Computed values

Within DFT-PBEsol, an ordered Ga0.2Al0.8As(100) slab (space group Imm2, no. 44) (6.0 Å film) is found to have a theoretical band gap Eg of 0.2 eV.
Within DFT-PBE, a rock-salt silver(I) chloride(110) slab (15.4 Å film) (remark: doubtful: it includes the strain energy of another functional's geometry) is found to have a surface formation energy of 0.2 J/m2.
Within PBEsol+D3(BJ), Na2Zn2O3 (sodium zinc oxide) (space group P4_32_12, no. 96) is found to have a theoretical widest DOS gap near the Fermi level EF of 1.354 eV and a theoretical HOMO-LUMO gap of 1.354 eV.
Within GFN1-xTB (tight binding), ordered NbWS2.5Te0.5Se (space group Pm, no. 6) (remark: doubtful: it relaxed to a cell whose proportions differ from the given one's by over 8%) is found to have a bulk modulus K of 66 GPa.
Within DFT-PBEsol, an ordered Cd0.2Zn0.8Te(100) slab (space group I-4m2, no. 119) (8.9 Å film) is found to have an E_vac − E_VBM of 5.2 eV.
Within MACE-MPA-0 (machine-learned potential), the (001) surface of TaW2 (space group Fmmm) (20.3 Å film) is found to have a surface formation energy of 3.4 J/m2.
WMoGeSi3 (space group Amm2) was studied in DFT-PBEsol, where its enthalpy of formation equals -0.4 eV/atom.
Within PW91, zinc-blende aluminium phosphide is found to have a cell volume per atom of 21 Å3/atom.
Within DFT-PBEsol, the Ti-Mn-Co compound Ti2MnCo (space group P4/mmm, no. 123) is found to have a bulk modulus K of 199 GPa.
V substituting for Te in TeSO6 (space group R-3) (1 in 4) was studied in DFT-PBEsol, where its net μ_spin per cell equals 1 Bohr magnetons and its largest local magnetic moment (spin contribution) equals 0.077 Bohr magnetons.
S_I (site 3 of 4) in AgInI4 (silver indium iodide) (space group P-3m1, no. 164) (1 in 24) was studied in DFT (LDA), where its N(E) within ~0.4 eV of EF equals 0.702 states/eV per atom.
ScIn2Ga3Al6P12 (space group P1, no. 1) was studied in PET-OMat-S (machine-learned potential), where its Voigt–Reuss–Hill shear modulus equals 36.34 GPa, its VRH Young's modulus equals 93.50 GPa, its highest Γ-point phonon frequency of the simulation cell equals 427.7 1/cm and its InGaAl2P4–ScGaAl2P4 mixing energy (Pm endmembers as reference) equals 0.184 meV per atom.
an ordered Mg0.5Zn0.5O(100) slab (space group Pmn2_1, no. 31) (4.9 Å film) was studied in SevenNet-l3i5 (machine-learned potential), where its surface formation energy equals 1.1 J/m2.
Within DFT-PBEsol, a (0001) thin film of elemental iron (Fe) (about 10 Å thick) (remark: doubtful) is found to have a unit cell dimension a of 2.427 Å, a mean NN distance of 2.336 Å and a distance between the outermost atomic planes of 7.579 Å.
The (001) surface of sodium bisulfide (NaHS) (space group P2_1/m, no. 11) (11.6 Å film) was studied in r2SCAN+D4, where its E_vac − E_VBM equals 5.5 eV.
Within DFT-PBE, the (11-20) surface of Pt-Au-In compound PtAuIn4 (space group R-3m, no. 166) (7.0 Å film) is found to have a surface formation energy of 0.6 J/m2.
CaMnSi (space group P4/nmm) was studied in DFT-PBE, where its net magnetic moment μ equals 0.7 Bohr magnetons per atom.
Within DFT-PBE, the (110) surface of Ru-Ni-Al compound RuNiAl2 (space group P4/mmm, no. 123) (12.6 Å film) is found to have a N(E) within ~0.2 eV of EF of 0.474 states/eV per atom.
an ordered W0.5Mo0.5(001) slab (space group Imma, no. 74) (13.5 Å film) was studied in DFT-r2SCAN, where its surface formation energy equals 3.3 J/m2.
alpha-thorium disilicide was studied in DFT-PBEsol, where its N(E) within ~0.2 eV of EF equals 0.718 states/eV per atom.
Within WC, cubic strontium difluoride is found to have an enthalpy of formation of -4.1 eV/atom. Experimentally, it has a formation enthalpy of -1218 kJ/mol (powder, 298 K, precipitation calorimetry).
Within optB88-vdW, a sheet of WMo2S6 (space group Cm) (4 layers) (remark: doubtful) is found to have an electron affinity of 4.4 eV.
Within DFT (LDA), ordered In0.25Al0.5Ga0.25As0.5Sb0.5 (space group Pm, no. 6) is found to have a cell volume per atom of 26 Å3/atom.
The (001) surface of PtPdSe4 (platinum palladium selenide) (space group P2_1/c, no. 14) (11.8 Å film) was studied in HSE06@PBE, where its E_vac − E_VBM equals 5.2 eV.